With rev-vdW-DF2, we obtain for Cs3Ag2Br (P4/mmm) a C33 of 21.62 GPa, a C44 of 8.08 GPa, a polycrystalline Poisson's ratio ν (Hill average) of 0.217, a polycrystalline longitudinal sound velocity of 2.187 km/s, a transverse elastic wave velocity in the polycrystal of 1.315 km/s and a Debye temperature from elastic constants of 123.4 K.
With MACE-MPA-0 (machine-learned potential), we obtain for Ga5CuY (P4/mmm, no. 123) an E_form of -0.4 eV per atom.
Calculations on H4SnP2F2 (C2/m, no. 12) with r2SCAN+D3(BJ) yield a unit cell dimension a of 12.28 angstrom, a unit-cell parameter b of 3.999 angstrom, a c-axis length of 5.428 angstrom, a density of 2.880 g cm⁻³, an average distance from each atom to its closest neighbor of 1.609 angstrom and a lattice angle β of the conventional cell of 105.5 °.
With PET-OMat-S (machine-learned potential), we obtain for ordered Mg0.8Zn0.2O (I4/mmm, no. 139) a C44 of 125.4 GPa, a polycrystalline Poisson's ratio ν (Hill average) of 0.227, a polycrystalline longitudinal sound velocity of 8.428 km/s, a transverse elastic wave velocity in the polycrystal of 5.009 km/s and a Debye temperature from elastic constants of 772.7 K.
Calculations on Sr3OTe2 (P-3m1, no. 164) with WC yield a calculated bandgap of 1.3 eV.
Calculations on Co2Pt2NiAl (P4mm) with OFR2 yield a mean atomic volume of 12 Å^3/atom.
With DFT (LDA), we obtain for ordered Sr0.5Ca0.5PdGa (P-3m1, no. 164) (keeping the SrCaAu2Ga2 lattice) a density of states N(E) averaged over approximately E_F ± 0.2 eV of 0.640 states/eV per atom.
Calculations on BiIn2YSeS3 (Pm, no. 6) with DFT (r2SCAN) yield a mean atomic volume of 28 Å^3/atom.
Calculations on ordered Cd0.75Zn0.25S0.25Te0.75 (P3m1, no. 156) with DFT (LDA) yield an electron effective mass of 0.06 m_e.
Calculations on AuLu2LiO2Te2 (P-4m2, no. 115) with hybrid DFT (HSE06) yield a calculated bandgap of 1.2 eV.
With r2SCAN+D3(BJ)-ATM, we obtain for InNb5 (P4/mmm, no. 123) (+3.6% equibiaxial strain in (001)) a mean atomic volume of 19 Å^3/atom.
With DFT (r2SCAN), we obtain for double perovskite TaScBa2O6 (Fm-3m, no. 225) a calculated bandgap of 3.6 eV. As measured, it has a band gap of 4.66 eV (powder, diffuse reflectance).
With DFT (PBEsol), we obtain for Rb2NaP (P63/mmc) (+1.5% biaxial strain in the (0001) plane, other dimensions held) (remark: without LO-TO splitting) a maximum zone-center phonon frequency (no LO-TO splitting) of 166 cm^-1.
Calculations on InC3O6H3 (R3m) with DD-RSH-CAM yield a calculated bandgap of 6.4 eV.
Calculations on Ti2LiSn (Cmmm) with PET-OMat-S (machine-learned potential) yield a largest normal-mode wavenumber at the simulation cell's Brillouin-zone center of 390.4 cm^-1.
With M11-L, we obtain for ordered Hg0.25Zn0.75S0.5Se0.5 (P3m1, no. 156) an electron effective mass of 0.14 m_e.
Calculations on Pb4GeSn3 (Amm2) with hybrid DFT (HSE06) yield a density of states N(E) averaged over approximately E_F ± 0.2 eV of 0.134 states/eV per atom.
With hybrid DFT (HSE06), we obtain for Rb2ZnH4 (I4/mmm) a calculated bandgap of 2.5 eV.
Calculations on Bi3AuFe (P21/m, no. 11) with DFT (r2SCAN) (remark: doubtful) yield a density of states N(E) averaged over approximately E_F ± 0.2 eV of 0.459 states/eV per atom.
With MS0, we obtain for Mg4CsAs3 (P4/mmm, no. 123) an electron effective mass of 0.37 m_e.
With MACE-MPA-0+D3(BJ) (machine-learned potential), we obtain for TiSnO4 (I41md) a largest normal-mode wavenumber at the simulation cell's Brillouin-zone center of 760.9 cm^-1 and an energy of mixing ΔE_mix (reference states: SnO2 and TiO2, both in space group P42/mnm) of 41.00 meV/atom.
With DFT (LDA), we obtain for RuMn3Sc2Si4 (C222, no. 21) (remark: doubtful: it includes the strain energy of another functional's geometry) an E_form of -0.6 eV per atom.
With DFT (r2SCAN), we obtain for MgSnSSe (P-4m2, no. 115) an E_form of -0.8 eV per atom.
Calculations on Pd3Au (I4/mmm, no. 139) (keeping the AuCu3 lattice) with BEEF-vdW yield a density of states N(E) averaged over approximately E_F ± 0.2 eV of 1.415 states/eV per atom and an average v_F of 2.698 10⁵ m/s.